Computed values

In experiments on P (fibrous red phosphorus, P-1) at ambient pressure, the band gap is 1.9 eV.
Q: What does DD-r2SCANH give for white P (space group P-1) (at 0.5 GPa)?
A: The calculated Eg^dir is 4.141 eV.

Q: What does HSE06 hybrid DFT give for ordered PbGe₀.₅Si₀.₅S₄ (space group C2/m, #12)?
A: The calculated Eg^dir is 0.683 eV.

Task: estimate the HSE06 hybrid DFT result for ordered Ga₀.₈Al₀.₂As₀.₄Sb₀.₆ (space group Imm2, #44).
Answer: calculated Eg^dir 0.767 eV and directionally averaged hole effective mass (harmonic mean) 0.119 m_e

Q: What does evGW@r2SCAN give for Ga2Sb2TeS3Se2 (space group P1)?
A: The calculated Eg^dir is 2.670 eV.

Q: What does HSE06 hybrid DFT give for K₂RbLaI₆ (space group R3, #146)?
A: The calculated Eg^dir is 4.835 eV.

Task: estimate the AM05 result for Cs2TeO3 (space group P321).
Answer: calculated Eg^dir 3.767 eV

Q: What does DFT-LDA give for Pb₂Sn₂HgTe₅ (space group Cm, #8)?
A: The calculated Eg^dir is 0.334 eV.

Task: estimate the DD-PBE0 result for MgZn₂Te₃ (space group Pmn2₁, #31).
Answer: calculated Eg^dir 2.418 eV

Q: What does MS-PBEl give for InGa₅P₆ (space group R3, #146)?
A: The calculated Eg^dir is 1.545 eV.

Task: estimate the HSE06 hybrid DFT result for MoN₂ (space group P6₃/mmc, #194) (7.5 GPa).
Answer: calculated Eg^dir 1.680 eV

Q: What does HISS give for CdZn3Ge2O8 (space group R-3m)?
A: The calculated Eg^dir is 4.046 eV.

Task: estimate the optB86b-vdW result for YAlIn₂N₄ (space group P4̄2m, #111).
Answer: calculated Eg^dir 1.230 eV

Q: What does HSE12 give for Sr₂AlNbO₆ (space group P4/mmm, #123)?
A: The calculated Eg^dir is 2.955 eV.

Q: What does AM05 give for ZnTlAlSeTe₃ (space group P1, #1)?
A: The calculated Eg^dir is 0.416 eV.

Task: estimate the rev-vdW-DF2 result for ordered In₀.₆Ga₀.₂Al₀.₂P (space group Cm, #8) (6 GPa).
Answer: calculated Eg^dir 1.330 eV

Task: estimate the B1WC result for In2GaAlSb4 (space group I-42m).
Answer: calculated Eg^dir 0.730 eV

Task: estimate the CAM-B3LYP result for K₂PdS₂ (space group Immm, #71).
Answer: calculated Eg^dir 5.766 eV

Task: estimate the M05 result for ThNBr (space group P4/nmm) (-1.5% biaxial strain in the (001) plane, other dimensions held).
Answer: calculated Eg^dir 4.986 eV

Q: What does HSE06 hybrid DFT give for SbInO3 (space group Pna21)?
A: The calculated Eg^dir is 3.852 eV.

As measured, Y2S3 (monoclinic, P21/m) has a band gap of 2.58 eV.
Task: estimate the r2SCAN meta-GGA result for Y₂S₃ (space group P3̄m1, #164).
Answer: calculated Eg^dir 2.482 eV

As measured, SnS2 (CdI2 type, P-3m1) has a smallest direct gap of 2.88 eV (single crystal, forbidden direct transitions, optical absorption).
Q: What does HSE06 hybrid DFT give for SnS2 (space group Pbca)?
A: The calculated Eg^dir is 1.052 eV.

In the lab, PbS0.5Se0.5 (alloy, Fm-3m) at ambient pressure shows a band gap of 0.33 eV (300 K).
Task: estimate the DSH result for ordered PbS₀.₅Se₀.₅ (space group I4₁/amd, #141) (2 GPa).
Answer: calculated Eg^dir 0.408 eV

Task: estimate the HSE06@PBE result for Mg3SeTe2 (space group I-4m2).
Answer: calculated Eg^dir 2.969 eV

Task: estimate the r2SCAN meta-GGA result for GaAlN2 (space group P4/mmm).
Answer: calculated Eg^dir 2.901 eV

Task: estimate the HISS result for ordered GaP₀.₆Sb₀.₄ (space group R3m, #160) ((112̄0) in-plane biaxial strain of +3%).
Answer: calculated Eg^dir 0.264 eV, ΔE vs. the undeformed cell 22.72 meV per atom and average in-plane stress (tensile positive) 5.016 GPa

Q: What does PBE0-1/3 give for Sb₂Te₅ (space group Fdd2, #43) (in the As₂Te₅ lattice)?
A: The calculated Eg^dir is 2.088 eV.

In the lab, MgSiN2 (Pna21) shows a smallest direct gap of 6.35 eV (film, optical transmittance).
Task: estimate the TASK result for β-NaFeO2-type MgSiN₂ (uniaxial strain ε = +2.4% along [100]).
Answer: calculated Eg^dir 6.202 eV

Q: What does DD-RSH-CAM give for ordered Mg₂Ta₀.₅Nb₀.₅N₃ (space group Cm, #8)?
A: The calculated Eg^dir is 4.849 eV.

Task: estimate the TASK result for NbOFBr₂ (space group C2, #5).
Answer: calculated Eg^dir 2.958 eV

Q: What does HSE06 hybrid DFT give for SrO₃ (space group Aea2, #41) (in the CaO₃ lattice)?
A: The calculated Eg^dir is 4.610 eV.

Q: What does HISS give for ordered In₀.₈Al₀.₂P₀.₂Sb₀.₈ (space group R3m, #160) (in the Ga₄AlPSb₄ lattice) (remark: doubtful)?
A: The calculated Eg^dir is 0.575 eV.

Q: What does HSE06 hybrid DFT give for Be₃MgS₂Se₂ (space group R3m, #160)?
A: The calculated Eg^dir is 3.787 eV and the directionally averaged hole effective mass (harmonic mean) is 0.567 m_e.